Simulation summary

| Compound | Space group | Case | Method | Remark | Result | experimental value |
|---|---|---|---|---|---|---|
| D022 TaAl3 | I4/mmm | Fe substituting for Al (site 1 of 2), 1 in 27 | optB88-vdW | - | density of states within about 0.4 eV of the Fermi level 0.291 states/eV per atom; spin polarisation near the Fermi level -16.72 %; net spin moment of the cell 3.317 μB; largest spin moment on one atom 2.560 μB | - |
| (11-20) ordered InP0.8As0.2 surface | R-3m | film 7.7 angstroms in thickness | HSE06 | doubtful | density of states within about 0.2 eV of the Fermi level 0.222 states/eV per atom | - |
| Pt2 Rh5 | I4/mmm | neutral point defect v_Rh (site 2 of 3), 35-site supercell | HSE06 | - | density of states within about 0.4 eV of the Fermi level 0.942 states/eV per atom | - |
| BaPd6Sb4 | P-6m2 | Ge substituting for Sb (9-fold site), 1 in 12 | MACE-MPA-0 (machine-learned potential) | - | substitution energy 0.1 eV | - |
| TaNb3C2N2 | P-6m2 | neutral Ta vacancy, 32-atom cell | PBEsol | - | density of states within about 0.4 eV of the Fermi level 0.330 states/eV per atom | - |
| TiV5 | C2/m | (110) surface, 3.6 Å film | r2SCAN | - | surface energy 2.7 J/m2 | - |
| Al6 Cu3 Ru1 | P3m1 | point defect Fe_Al (site 3 of 6), 1 in every 24 substituted | HSEsol | - | density of states within about 0.4 eV of the Fermi level 0.190 states/eV per atom; spin polarisation near the Fermi level -1.31 %; net spin moment of the cell 4.128 μB; largest spin moment on one atom 3.554 μB | - |
| Ir1 Ni16 Rh1 Ta4 | P-1 | - | HSE06 | doubtful: the average over energy may be far from the value at the Fermi level itself, and can even change the other way | density of states within about 0.4 eV of the Fermi level 0.577 states/eV per atom | - |
| Ag1 Cs1 F3 | I4/mcm | - | r2SCAN | - | lattice constant c 8.729 Å | a = 6.489, c = 8.52 Å (powder, X-ray diffraction) |
| B6 La1 Y2 | R-3m | - | RPA@r2SCAN | doubtful: it includes the strain energy of another functional's geometry | formation energy -0.5 eV/atom | - |
| Y2C | P-3m1 | (11-20) surface, 3.5 Å film | r2SCAN | - | calculated band gap 0.0 eV | bulk Y2C (R-3m): band gap = 0 eV (metallic, no gap) |
| Na2UO4 | Pbam | (100) surface, 5.7 Å film | PBEsol | - | electron affinity 3.3 eV | - |